DFT results

HSEsol predicts that a sheet of Na2BrI (on the lattice of Ag2BrI) has a calculated band gap of 4.37 eV.
DFT-PBEsol gives Al3 In1 N6 Y2 [P1, #1] a calculated band gap of 2.11 eV.
DFT-r2SCAN predicts that Al4 As6 B1 Ga1 [P3m1, #156] has a calculated band gap of 0.45 eV.
r2SCAN+D3(BJ) predicts that Bi1 Se3 Sn1 [R-3, #148] ((0001) biaxial strain, ε = -1.6%) has a calculated band gap of 0.40 eV.
DFT-HSE06 gives Na2 O6 Se1 Zr1 [R-3, #148] ((0001) biaxial strain, ε = +1%) a calculated band gap of 3.67 eV.
optPBE-vdW gives Co2 Fe9 Pd1 [P4/mmm, #123] a calculated band gap of 0.00 eV.
WC predicts that Ag1 Cu4 Ni1 Sn2 [Pm, #6] ((010) biaxial strain, ε = +1%) has a calculated band gap of 0.00 eV.
PBEsol+DMFT predicts that AuRhS2 [P2/c] has a calculated band gap of 0.00 eV.
HSEsol predicts that As1 Au1 O6 Sr2 [C2/m, #12] has a calculated band gap of 3.13 eV.
SCAN predicts that Al2 O5 Ti1 [Pnnm, #58] has a calculated band gap of 4.26 eV.
DFT-HSE06 gives RbTaO3 [Pm-3m] (on the lattice of KTaO3) a calculated band gap of 3.55 eV.
DFT-r2SCAN gives Cs2 F6 Tc1 [P-3m1, #164] (+1.5% [1-100]/[0001] shear strain) a calculated band gap of 0.00 eV.
Measurements on Ga2 Mg1 Se4 (defect chalcopyrite-like, tetragonal, I-4) find a band gap of 2.96 eV (powder, 300 K, UV-Vis-NIR diffuse reflectance). DFT-PBEsol gives Ga2 Mg1 Se4 [R3m, #160] a calculated band gap of 0.00 eV.
DFT-r2SCAN gives Cd1 Se4 Te2 Zn5 [P31m, #157] ((0001) biaxial strain, ε = -1.6%) a calculated band gap of 1.45 eV.
DFT-HSE06 predicts that Mn1 Na2 O8 P2 Pb1 [P-3m1, #164] has a calculated band gap of 5.09 eV.
MS0 gives P1 Ti2 [Pnma, #62] a calculated band gap of 0.00 eV.
DFT (LDA) predicts that Hg6S2Se3Te [Pm] (on the lattice of Cd6S2Se3Te) has a calculated band gap of 0.00 eV.
DD-RSH-CAM predicts that CsRbLa2O4 [P-6m2] (-3% uniaxial strain along [1-100]) has a calculated band gap of 5.54 eV.
DFT-HSE06 predicts that Cu2 S4 Ti1 Zn1 [I-4, #82] has a calculated band gap of 1.81 eV.
DFT-HSE06 gives Ti3Mo4 [I4/mmm] (at 10 GPa) a calculated band gap of 0.00 eV.
Measurements on B4 Cr3 (Immm) at ambient pressure find a band gap of 0 eV (metallic, no gap). DFT-r2SCAN gives B4 Cr3 [Immm, #71] (4 GPa) a calculated band gap of 0.00 eV.
DFT-r2SCAN predicts that Li2 Na1 Rh3 Te6 [R-3, #148] has a calculated band gap of 0.24 eV.
OFR2 predicts that Au1 F6 Li1 Na1 [P-31c, #163] (at the lattice parameters of NaLiCuF6) has a calculated band gap of 0.00 eV.
DFT (LDA) gives F6 Li1 Ti1 Tl1 [P312, #149] ((0001) biaxial strain, ε = +1.5%) a calculated band gap of 3.68 eV.